DFT results

[PET-OMat-S (machine-learned potential)] trigonal As2BIn2N (space group P3m1), at p = 4.5 GPa: atomic volume = 19.5 Å3/atom
[PBE] cubic intermetallic TiMoCoNi (space group F-43m): atomic volume = 13.0 Å3/atom
[PBEsol] tetragonal AgBrClLi (space group P4/mmm), biaxially strained by -1.2% in the (100) plane: atomic volume = 20.2 Å3/atom
[PET-OMAD-S (machine-learned potential)] TaRu (space group P4/mmm), -1% biaxial strain in the (110) plane: atomic volume = 15.3 Å3/atom [observed: unstrained TaRu (P4/mmm): volume = 15.79 Å³/atom (diffraction)]